Computed values

Within DFT (PBEsol), the Y-Ni-Zn-Ga compound Y₂Ni₃ZnGa₄ (#115) is found to have a density of states within about 0.4 eV of the Fermi energy of 0.619 states/eV per atom. Within r2SCAN+D3(BJ), the (100) face of CsNaPtAs₂ (cesium sodium platinum arsenide) (#63) (13.6 Å film) is found to have a VBM depth below vacuum of 2.76 eV. Within r2SCAN meta-GGA, the Pt-Au-Pd-Cu compound PtAuPdCu₃ (#139) is found to have a formation energy per atom of -0.13 eV per atom. Within PET-OMat-S (machine-learned potential), the Nb-Ni compound Nb₂Ni₃ (#12) is found to have a mean atomic volume of 13.8 A^3/atom. Within HSE06 hybrid DFT, a neutral Te vacancy (Vac_Te) (next to 1 Pt and 2 V) in a sheet of PtV₂Te₆ (platinum vanadium telluride) (27-atom cell) is found to have an E_vac − E_F of 5.19 eV. Within DFT (PBEsol), the (100) face of Zr-Ru-Al compound ZrRuAl (#63) (8.2 Å film) is found to have a surface energy per unit area of 2.12 J m-2. Within DFT-LDA, the Hf-Ru-Co compound Hf₅Ru₄Co (#123) (remark: doubtful: it includes the strain energy of another functional's geometry) is found to have a formation energy per atom of -0.69 eV per atom. A neutral Zn vacancy (V_Zn) in Sr-Zn-Ga compound SrZn₃Ga₂ (#191) (36-atom cell, from the pure elements) was studied in MACE-MPA-0 (machine-learned potential), where its ΔE_f equals 0.39 eV. A neutral H interstitial in BaCu2GeS4 (P3121) (24-atom cell) was studied in r2SCAN meta-GGA, where its computed largest E_g near the Fermi energy equals 1.499 eV and its computed energy gap between occupied and unoccupied states equals 0.034 eV. As measured, undoped BaCu2GeS4 (P3121) has a band gap of 2.47 eV (powder). A (10-10) film of Fe-Co-Ni compound Fe₆Co₅Ni (about 10 Å thick ({211} on the underlying cubic axes), with Pt for the outermost Fe) was studied in HSE06 hybrid DFT, where its magnetic moment equals 2.14 μB per atom. A Sn substitutional on Nb (Sn_Nb) in fergusonite YNbO₄ (1 in 4) was studied in HSE06 hybrid DFT, where its ΔE_sub equals 7.38 eV. An Y substitutional on Ba (Y_Ba) in ordered Ba₀.₂₅Sr₀.₇₅O (#65) (1 in 4) was studied in r2SCAN+SOC, where its ΔE_sub equals -0.96 eV.